At the PW91 level, Sc3LaO6 (R3) (on the lattice of Sc3InO6) shows a computed band gap of 4.24 eV.
At the TPSS level, cubic perovskite TlGeI₃ shows an enthalpy of formation of -0.48 eV per atom.
According to RPBE+D3, ordered In₀.₇₅Ga₀.₂₅Sb (P3m1) (remark: doubtful) has a D(E) averaged from about 0.2 eV below to about 0.2 eV above E_F of 0.025 states/eV per atom.
According to PBE+SOC, a free-standing 2D crystal of BiSbSTe₂ (remark: doubtful) has an IP of 5.83 eV.
Measurements on CrAs (MnP type, Pnma) find an ordered moment of 1.7 μB (for Cr, double helical order). According to PBEsol, NiAs-type CrAs (P6₃/mmc) has a D(E) averaged from about 0.2 eV below to about 0.2 eV above E_F of 0.607 states/eV per atom, an average band velocity magnitude at E_F of 3.696 10⁵ m/s, a spin polarization around the Fermi energy of 22.00 % and a maximum local spin moment of 2.289 μ_B.
According to r²SCAN, Fe₂CoPd₂Ni (Amm2) (+3% axial strain in the [010] direction) has a D(E) averaged from about 0.2 eV below to about 0.2 eV above E_F of 0.690 states/eV per atom, a spin polarization around the Fermi energy of -59.45 % and a maximum local spin moment of 3.236 μ_B.
Experimentally, WB4 (P63/mmc) has a volume of 7.42 Å³/atom (diffraction). At the PET-OMat-S (machine-learned potential) level, WB₄ (Immm) shows an average volume per atom of 8.6 Å³/atom.
At the HSE06@PBE level, a free-standing 2D crystal of PtZrSSe₃ (strained -1.5% along both in-plane axes) (remark: doubtful) shows an IP of 5.65 eV.
At the PET-OMat-S (machine-learned potential) level, W₂Ti₂Si₃Ge (Pmm2) ((010) plane strained biaxially by -2%) shows an E_strained − E_unstrained of 9.526 meV per atom and a mean in-plane stress σ_∥ (positive = tensile) of -5.913 GPa.
According to PBE, Cu3TeS3Cl (R3m) (-1.6% biaxial strain in the (10-10) plane) has a conduction-band effective mass of 0.37 m₀.
At the PET-MAD-S 1.6 (machine-learned potential) level, Ti₃NiSi₄ (Pm) shows an average volume per atom of 14.1 Å³/atom.
In the lab, HfAl3 (I4/mmm) at ambient pressure shows a density of 6.31 g/cm³ (X-ray). In the lab, HfAl3 (ZrAl3 type, I4/mmm) at ambient pressure shows a = 3.989, c = 17.156 Å. According to r²SCAN, D023 HfAl₃ (at a pressure of 2.5 GPa) has an a-axis length of 3.947 Å, a c-axis length of 16.93 Å, a crystal density of 6.536 g/cm3, an average nearest-neighbor distance ⟨d_NN⟩ of 2.792 Å, a shortest Hf–X distance (X in the first shell) of 2.792 Å and a maximum first-shell Hf–neighbour separation r_max of 2.961 Å.
According to PET-OMAD-S (machine-learned potential), Ba2ZrS4 (I4/mmm) (+1% biaxial strain in the (001) plane) has a lowest q = 0 optical phonon frequency ν_opt (minus sign if imaginary) of 31.54 cm^-1.
At the optB88-vdW level, Rb3Cl2I (P-6m2) shows a hole conductivity effective mass (directional harmonic mean) of 1.326 m₀.
According to HSE06@PBE, a free-standing 2D crystal of ordered As₂S₁.₅Se₁.₅ has a computed band gap of 1.36 eV.
According to LDA, LaYTe6 (Amm2) (+0.5% biaxial strain in the (001) plane) has an average volume per atom of 30.2 Å³/atom.